Na2CdPb (F-43m), (110) surface, 10.6 Å film / DFT-PBE / WF 3.02 eV
hexagonal CuCaP(112̄0) slab (P6₃/mmc), thickness t = 8.0 Å / optB88-vdW / electron affinity 2.71 eV
AlSb (F-43m), (110) surface, 8.7 Å film / DFT (r2SCAN) / calculated band-gap energy 1.03 eV; vs lab value: bulk AlSb (zincblende, F-43m): band gap 1.62 eV
rhombohedral Si₂GeSn (R3m), Ga_Sn, 1 out of 7 / DFT (LDA) / density of states within about 0.4 eV of the Fermi energy 0.124 states/eV per atom
SnSrP, (100)-oriented slab, thickness ≈ 9 Å, indices referred to the ordered cell, Sb substituted for the outermost Sn / PBE+SOC / density of states within about 0.2 eV of the Fermi energy 0.449 states/eV per atom
monoclinic SnMnAs₂O₈ (C2/m) / DFT-PBE / net spin moment 0.42 μ_B/atom
hcp Ni (P63/mmc), (10-10) surface, 4.3 Å film / DFT (LDA) (remark: doubtful: it includes the strain energy of another functional's geometry) / surface energy 2.55 J/m2; vs lab value: Ni (phase not stated): mean surface energy 1.81 J/m² (at melting point)
WS2 (P63/mmc) / PET-MAD-S 1.6+D3(BJ) (machine-learned potential) / volume 18.0 Å^3/atom; vs lab value: volume 17.68 Å³/atom (diffraction)
LiAg3 (P63/mmc), under +3% of biaxial strain in the (0001) plane / WC / density of states within about 0.4 eV of the Fermi energy 0.296 states/eV per atom
B2 RhAl (Pm-3m) / PET-OMAD-S (machine-learned potential) / volume 13.1 Å^3/atom
trigonal Hf₂S₃Se (P3m1) / PBE+D3(BJ) / lattice constant a 3.633 Å / c 11.66 Å
trigonal ZrPbBr₆ (P312) / DFT (LDA) (remark: doubtful: it includes the strain energy of another functional's geometry) / heat of formation -1.52 eV per atom
orthorhombic Ta₃CN₂ (Pmm2), Va_Ta× (site 3 of 4), supercell size: 24 atoms / DFT (r2SCAN) / mean outward relaxation of the nearest neighbours around the defect 0.140 Å / largest host-atom relaxation distance 0.246 Å
monoclinic TiZr₄C₅(100) slab (C2/m), thickness t = 14.2 Å / DFT (r2SCAN) (remark: doubtful: it includes the strain energy of another functional's geometry) / surface energy 3.81 J/m2
InP(110) slab, thickness t = 10.4 Å / HSE06@PBE / calculated band-gap energy 1.63 eV; vs lab value: bulk InP (F-43m): band gap 1.35 eV (300 K)
CdSe (Fm-3m) / DFT-PBEsol (remark: doubtful) / density of states within about 0.2 eV of the Fermi energy 0.200 states/eV per atom
monoclinic Sn₂GeSi₅ (Pm), Al_Ge, 1 out of 4 / TPSS / calculated maximum bandgap in the neighbourhood of the Fermi energy 0.340 eV / calculated energy separation between the highest filled and lowest empty states 0.000 eV
trigonal GaInNAs(112̄0) slab (P3m1), thickness t = 3.8 Å / PET-OMAD-S (machine-learned potential) / surface energy 0.49 J/m2
hexagonal diamond Si (P63/mmc), (11-20) surface, 9.6 Å film, hydrogen-capped / PW91 / IP 4.84 eV
GeSb2STe3 (R3m) / LDA (VWN) / calculated band-gap energy 0.24 eV
Si6Ge3CSn2 (P1) / DFT-PBEsol / lattice constant a 6.697 Å / b lattice parameter 6.699 Å / c 6.721 Å
2H-MoS₂ (P6₃/mmc), S_Mo×, 24-atom supercell at +1% (0001) epitaxial strain / hybrid DFT (HSE06) / calculated energy separation between the highest filled and lowest empty states 0.496 eV
hexagonal close-packed Re(112̄0) slab, thickness t = 9.7 Å / rVV10 / WF 4.68 eV; vs lab value: work function 5.08 eV (single crystal, (11-20) face, clean surface, field emission)
trigonal Sn₃SSe₅ (P3m1), S_Se× (site 2 of 5), 36 atoms per supercell, pure elements as reference / DFT (LDA) / formation energy E_f -0.28 eV
orthorhombic SiGe₃(010) slab (Imm2), H-capped slab of thickness 6.5 Å / optB86b-vdW / electron affinity 3.86 eV
trigonal V₃As₂Se₃ (P31m), neutral vanadium-on-arsenic antisite, supercell size: 24 atoms / DFT-PBEsol (remark: doubtful) / density of states within about 0.4 eV of the Fermi energy 0.804 states/eV per atom / DOS spin polarization near EF -1.83 % / net μ_spin per cell 2.089 μB / largest on-site spin moment 0.868 μB
orthorhombic Zn₃MgO₄ (Amm2) / DFT-PBE / calculated maximum bandgap in the neighbourhood of the Fermi energy 1.135 eV / calculated energy separation between the highest filled and lowest empty states 1.135 eV; vs lab value: Mg0.25Zn0.75O (alloy, wurtzite, P63mc): band gap 3.8 eV (film, 300 K, optical absorption)
Al2AsP (P-4m2) / HSE06+D3(BJ) (remark: doubtful: it includes the strain energy of another functional's geometry) / energy of mixing ΔE_mix (reference states: AlP and AlAs, both in space group F4̄3m) 6.372 meV/atom
Ag (Fm-3m), (111) surface, 7.0 Å film / r2SCAN+SOC / WF 4.40 eV; vs lab value: work function 4.5 eV (single crystal, (111) face, 298 K, UPS secondary electron cutoff)
Mo3ReS8 (Imm2), neutral Mo vacancy (site 1 of 2), 24-atom cell / r2SCAN+D3(BJ) / density of states within about 0.4 eV of the Fermi energy 0.429 states/eV per atom
tetragonal Au (I4/mmm), Mn_Au, +1.6% biaxial strain in the (001) plane, 1/27 doping / DFT-PBEsol (remark: doubtful: the k-mesh, or the interpolation on it, may be too coarse) / density of states within about 0.4 eV of the Fermi energy 0.551 states/eV per atom
triclinic Ge₅Si₃ (P1), Va_Ge× (site 4 of 5), supercell of 32 atoms, under silicon-rich conditions / PET-MAD-S 1.6 (machine-learned potential) / formation energy E_f 3.27 eV